DFT results

r2SCAN+rVV10 run on GeVSe3 (space group P21/m) finished: ħω_p = 0.63 eV, Fermi velocity v_F (rms) = 2.02 ×10⁵ m/s, ρλ = 289 ×10⁻¹⁶ Ω m², minimum plasma frequency = 0.20 eV, Drude plasma energy (maximum over directions) = 0.88 eV, resistivity–mean free path product along the best axis = 170 ×10⁻¹⁶ Ω m²
DFT (r2SCAN) run on TaNb12Sb3 (space group Pmmm) finished: ħω_p = 1.85 eV, Fermi velocity v_F (rms) = 2.24 ×10⁵ m/s, ρλ = 35.4 ×10⁻¹⁶ Ω m², minimum plasma frequency = 1.79 eV, Drude plasma energy (maximum over directions) = 1.88 eV, resistivity–mean free path product along the best axis = 34.4 ×10⁻¹⁶ Ω m²
DFT (r2SCAN) run on MnP-type PtSi finished: ħω_p = 4.84 eV, Fermi velocity v_F (rms) = 7.84 ×10⁵ m/s, ρλ = 17.1 ×10⁻¹⁶ Ω m², minimum plasma frequency = 4.58 eV, Drude plasma energy (maximum over directions) = 4.99 eV, resistivity–mean free path product along the best axis = 15.4 ×10⁻¹⁶ Ω m² [observed: PtSi (Pnma): plasma energy = 3.69 eV (film, IR ellipsometry)]
DFT (r2SCAN) run on BaRh2BiSb (space group P21/m) finished: ħω_p = 3.43 eV, Fermi velocity v_F (rms) = 4.22 ×10⁵ m/s, ρλ = 18.9 ×10⁻¹⁶ Ω m², minimum plasma frequency = 1.93 eV, Drude plasma energy (maximum over directions) = 4.20 eV, resistivity–mean free path product along the best axis = 12.8 ×10⁻¹⁶ Ω m²